Computed values

r²SCAN gives tetragonal SrIr$_2$In$_2$ [No. 129] a unit cell dimension a of 4.565 angstrom, a cell parameter along the c axis of 10.83 angstrom, a density ρ of 10.32 g/cm³, a mean nearest-neighbour distance of 2.805 angstrom and a smallest interatomic separation of 2.644 angstrom. HSE gives a P substitutional on S ($\mathrm{P_{S}}$) (next to 2 Be) in orthorhombic BeHgZnS$_3$ [No. 44] (1 in 15) a unit cell dimension a of 3.765 angstrom, a cell parameter along the b axis of 3.711 angstrom, a cell parameter along the c axis of 16.86 angstrom, a mean dopant–neighbour distance over the 2 closest atoms of 2.187 angstrom and a ΔV$_{atom}$/V$_{atom}$ of -0.007 %. GGA-PBEsol predicts that monoclinic SiO$_2$ [No. 9] has a unit cell dimension a of 5.065 angstrom, a cell parameter along the b axis of 8.708 angstrom and a cell parameter along the c axis of 8.367 angstrom. Experiment gives it a = 18.49, b = 4.991 Å (single crystal, single-crystal X-ray diffraction, on the paper's own axes). r²SCAN predicts that orthorhombic Mg$_3$Cd$_3$Zn$_2$O$_8$ [No. 38] has a unit cell dimension a of 3.144 angstrom, a cell parameter along the b axis of 6.325 angstrom and a cell parameter along the c axis of 17.70 angstrom. HSE gives O substituting for F in rutile MgF2 [P42/mnm] (6.25% O) a unit cell dimension a of 4.659 angstrom, a cell parameter along the c axis of 3.058 angstrom, a mean dopant–neighbour distance over the 3 closest atoms of 2.044 angstrom and a ΔV$_{atom}$/V$_{atom}$ of 0.918 %. r²SCAN predicts that an I substitutional on Se ($\mathrm{I_{Se}}$) in tetragonal Cs$_4$KCuO$_2$Se [No. 123] (1 in 4) has a unit cell dimension a of 5.983 angstrom, a cell parameter along the c axis of 8.792 angstrom, a mean dopant–neighbour distance over the 12 closest atoms of 4.116 angstrom and a ΔV$_{atom}$/V$_{atom}$ of 1.606 %. r2SCAN+rVV10 predicts that a P substitutional on S ($\mathrm{P_{S}}$) (site 1 of 2) in monoclinic Ge$_4$SSe$_3$ [No. 6] (1 in 4) has a unit cell dimension a of 8.965 angstrom, a cell parameter along the b axis of 3.723 angstrom, a cell parameter along the c axis of 11.78 angstrom, a mean dopant–neighbour distance over the 3 closest atoms of 2.448 angstrom and a ΔV$_{atom}$/V$_{atom}$ of -1.274 %. r²SCAN predicts that a Si substitutional on Ge ($\mathrm{Si_{Ge}}$) in hexagonal Mg$_3$PtAl$_3$Ge$_2$ [No. 189] (1 in 6) has a unit cell dimension a of 6.732 angstrom, a cell parameter along the c axis of 4.000 angstrom, a mean dopant–neighbour distance over the 9 closest atoms of 2.761 angstrom and a ΔV$_{atom}$/V$_{atom}$ of -0.364 %. r²SCAN predicts that tetragonal MgSc$_4$Ag$_5$ [No. 123] has a unit cell dimension a of 3.369 angstrom, a cell parameter along the c axis of 17.27 angstrom, a density ρ of 6.300 g/cm³, a mean nearest-neighbour distance of 2.936 angstrom and a smallest interatomic separation of 2.907 angstrom. r²SCAN gives a Si substitutional on C ($\mathrm{Si_{C}}$) (site 1 of 2) in monoclinic Zr$_5$C$_4$O [No. 12] (1 in 12) a unit cell dimension a of 5.825 angstrom, a cell parameter along the b axis of 3.363 angstrom, a cell parameter along the c axis of 13.81 angstrom, a mean dopant–neighbour distance over the 6 closest atoms of 2.537 angstrom and a ΔV$_{atom}$/V$_{atom}$ of 3.428 %. r²SCAN predicts that a Zn substitutional on Ge ($\mathrm{Zn_{Ge}}$) in tetragonal Hf$_2$Ge [No. 140] (1 in 8) has a unit cell dimension a of 6.614 angstrom, a cell parameter along the c axis of 5.275 angstrom, a mean dopant–neighbour distance over the 10 closest atoms of 2.782 angstrom and a ΔV$_{atom}$/V$_{atom}$ of 0.186 %. r²SCAN predicts that a Hg substitutional on Na ($\mathrm{Hg_{Na}}$) (7-fold site) in monoclinic Na$_3$VF$_6$ (8.33% Hg) has a unit cell dimension a of 5.584 angstrom, a cell parameter along the b axis of 5.738 angstrom, a cell parameter along the c axis of 9.803 angstrom, a mean dopant–neighbour distance over the 7 closest atoms of 2.931 angstrom and a ΔV$_{atom}$/V$_{atom}$ of 4.377 %. r²SCAN gives orthorhombic BeHg$_3$Se$_2$Te$_2$ [No. 25] a unit cell dimension a of 4.267 angstrom, a cell parameter along the b axis of 4.322 angstrom and a cell parameter along the c axis of 12.59 angstrom. HSE predicts that a N substitutional on S ($\mathrm{N_{S}}$) in monoclinic Na$_2$BeS$_2$ [No. 15] (1 in 12) has a unit cell dimension a of 8.058 angstrom, a cell parameter along the b axis of 11.12 angstrom, a cell parameter along the c axis of 5.407 angstrom, a mean dopant–neighbour distance over the 2 closest atoms of 1.690 angstrom and a ΔV$_{atom}$/V$_{atom}$ of -2.548 %. r²SCAN gives FrInO2 [I-42d] a unit cell dimension a of 6.396 angstrom and a cell parameter along the c axis of 8.557 angstrom. r²SCAN gives orthorhombic Al$_2$GaPAs$_2$ [No. 44] a unit cell dimension a of 3.962 angstrom, a cell parameter along the b axis of 11.88 angstrom, a cell parameter along the c axis of 5.602 angstrom, a density ρ of 3.834 g/cm³, a mean nearest-neighbour distance of 2.398 angstrom and a smallest interatomic separation of 2.368 angstrom. r²SCAN gives Li substituting for Zn in La2Rh3ZnP4 [P-4m2] (1 in 4) a unit cell dimension a of 4.231 angstrom, a cell parameter along the c axis of 9.636 angstrom, a mean dopant–neighbour distance over the 4 closest atoms of 2.516 angstrom and a ΔV$_{atom}$/V$_{atom}$ of -0.029 %. r²SCAN gives Si substituting for Ga in LiCuGa2Se4 [I-42m] (1 in 10) a unit cell dimension a of 5.576 angstrom, a cell parameter along the c axis of 11.54 angstrom, a mean dopant–neighbour distance over the 4 closest atoms of 2.353 angstrom and a ΔV$_{atom}$/V$_{atom}$ of 0.537 %. r²SCAN gives Sn3Ge4S3Te4 [Cm] a unit cell dimension a of 7.885 angstrom, a cell parameter along the b axis of 4.149 angstrom, a cell parameter along the c axis of 23.79 angstrom and a cell angle beta (conventional cell) of 99.54 deg. r²SCAN predicts that a Hg substitutional on In ($\mathrm{Hg_{In}}$) in tetragonal SrScPt$_2$In [No. 119] (1 in 5) has a unit cell dimension a of 4.344 angstrom, a cell parameter along the c axis of 12.10 angstrom, a mean dopant–neighbour distance over the 8 closest atoms of 2.931 angstrom and a ΔV$_{atom}$/V$_{atom}$ of -0.171 %. r²SCAN gives an In substitutional on Cd ($\mathrm{In_{Cd}}$) in alpha-Cs$_2$CdI$_4$ [No. 11] (1 in 4) a unit cell dimension a of 8.090 angstrom, a cell parameter along the b axis of 8.442 angstrom, a cell parameter along the c axis of 11.19 angstrom, a mean dopant–neighbour distance over the 4 closest atoms of 2.948 angstrom and a ΔV$_{atom}$/V$_{atom}$ of 0.903 %. r²SCAN predicts that a Lu substitutional on Pt ($\mathrm{Lu_{Pt}}$) in half-Heusler TiPtGe [No. 216] (1 in 8) has a unit cell dimension a of 5.957 angstrom, a mean dopant–neighbour distance over the 8 closest atoms of 2.916 angstrom and a ΔV$_{atom}$/V$_{atom}$ of 0.499 %. r²SCAN gives a Cd substitutional on In ($\mathrm{Cd_{In}}$) in orthorhombic Ti$_2$Pd$_2$InSb [No. 43] (1 in 4) a unit cell dimension a of 8.725 angstrom, a cell parameter along the b axis of 8.701 angstrom, a cell parameter along the c axis of 12.41 angstrom, a mean dopant–neighbour distance over the 10 closest atoms of 2.923 angstrom and a ΔV$_{atom}$/V$_{atom}$ of 0.053 %. r2SCAN+D3(BJ) predicts that a Cl substitutional on Se ($\mathrm{Cl_{Se}}$) (site 1 of 4) in triclinic Pt$_5$Se$_8$Te$_2$ [No. 2] (1 in 16) has a unit cell dimension a of 3.797 angstrom, a cell parameter along the b axis of 8.420 angstrom, a cell parameter along the c axis of 11.17 angstrom, a mean dopant–neighbour distance over the 3 closest atoms of 2.619 angstrom and a ΔV$_{atom}$/V$_{atom}$ of 0.574 %. HSE gives an Y substitutional on vanadium ($\mathrm{Y_{V}}$) in monoclinic LuVO$_4$ [No. 15] (1 in 4) a unit cell dimension a of 5.161 angstrom, a cell parameter along the c axis of 11.00 angstrom, a mean dopant–neighbour distance over the 4 closest atoms of 2.165 angstrom and a ΔV$_{atom}$/V$_{atom}$ of 7.217 %. r²SCAN predicts that a Na substitutional on Ga ($\mathrm{Na_{Ga}}$) in D019 Fe$_3$Ga (1 in 6) has a unit cell dimension a of 5.225 angstrom, a cell parameter along the c axis of 4.235 angstrom, a mean dopant–neighbour distance over the 12 closest atoms of 2.676 angstrom and a ΔV$_{atom}$/V$_{atom}$ of 2.666 %. r²SCAN gives CoCuAl2 [Fm-3m] a unit cell dimension a of 5.778 angstrom, a density ρ of 6.077 g/cm³, a mean nearest-neighbour distance of 2.502 angstrom and a smallest interatomic separation of 2.502 angstrom. r²SCAN gives a S substitutional on N ($\mathrm{S_{N}}$) (site 2 of 2) in Ti$_4$AlN$_3$ MAX phase (16.7% S) a unit cell dimension a of 3.021 angstrom, a cell parameter along the c axis of 24.19 angstrom, a mean dopant–neighbour distance over the 6 closest atoms of 2.460 angstrom and a ΔV$_{atom}$/V$_{atom}$ of 6.191 %. r2SCAN+D3(BJ) predicts that hexagonal SbSeCl [No. 186] has a unit cell dimension a of 3.982 angstrom and a cell parameter along the c axis of 12.27 angstrom. r²SCAN predicts that an Ag substitutional on Mg ($\mathrm{Ag_{Mg}}$) (site 1 of 2) in orthorhombic Mg$_3$MoN$_4$ [No. 31] (1 in 12) has a unit cell dimension a of 6.804 angstrom, a cell parameter along the b axis of 5.819 angstrom, a cell parameter along the c axis of 5.222 angstrom, a mean dopant–neighbour distance over the 4 closest atoms of 2.258 angstrom and a ΔV$_{atom}$/V$_{atom}$ of 1.329 %. r²SCAN predicts that Sn substituting for Pb in Pb2TiNbO6 [P4/mmm] (1 in 8) has a unit cell dimension a of 4.009 angstrom, a cell parameter along the c axis of 7.996 angstrom, a mean dopant–neighbour distance over the 12 closest atoms of 2.846 angstrom and a ΔV$_{atom}$/V$_{atom}$ of 0.332 %. HSE gives triclinic K$_3$ReC$_4$N$_4$O$_2$ [No. 2] a unit cell dimension a of 6.448 angstrom, a cell parameter along the b axis of 7.008 angstrom and a cell parameter along the c axis of 7.517 angstrom.